{"compound": "skutterudite RhSb₃", "observed": "formation enthalpy = -135.2 kJ/mol (powder, high-temperature direct synthesis calorimetry)", "method": "r²SCAN-L", "ΔEf [eV per atom]": -0.38}
{"compound": "NiAs-type PtSn", "observed": "formation enthalpy = -117.2 kJ/mol (298 K, direct calorimetry)", "method": "HSE06+D3", "ΔEf [eV per atom]": -0.72}
{"compound": "green phase BaTm₂CuO₅", "method": "DFT (PBE)", "ΔEf [eV per atom]": -2.73}
{"compound": "orthorhombic ZnGeN₂", "space_group": "Pna2₁", "method": "BLYP", "ΔEf [eV per atom]": -0.06}
{"compound": "MoPt2-type VPt₂", "space_group": "Immm", "observed": "formation enthalpy = -111.6 kJ/mol (direct synthesis calorimetry at 1473 K)", "method": "revTPSS", "ΔEf [eV per atom]": -0.56}
{"compound": "ZnSc₂S₄", "space_group": "Fd-3m", "method": "HSEsol", "ΔEf [eV per atom]": -1.84}
{"compound": "CsCl-type TmAu", "space_group": "Pm-3m", "method": "rev-vdW-DF2", "ΔEf [eV per atom]": -0.93}
{"compound": "Ti₃GeC₂", "space_group": "P6₃/mmc", "method": "r²SCAN+D4", "ΔEf [eV per atom]": -0.98}
{"compound": "monoclinic ZnAs₂", "observed": "formation enthalpy = -10 kcal/mol (298 K)", "method": "r²SCAN+rVV10", "ΔEf [eV per atom]": -0.20}
{"compound": "YAB (YAl3(BO3)4)", "space_group": "R32", "method": "SCAN", "ΔEf [eV per atom]": -3.12}
{"compound": "tetragonal PbWO₄", "observed": "formation enthalpy = -268.1 kcal/mol (stolzite)", "method": "LAK", "ΔEf [eV per atom]": -2.23}
{"compound": "Na₂CdGe₂S₆", "space_group": "Cc", "method": "B3LYP", "ΔEf [eV per atom]": -0.81}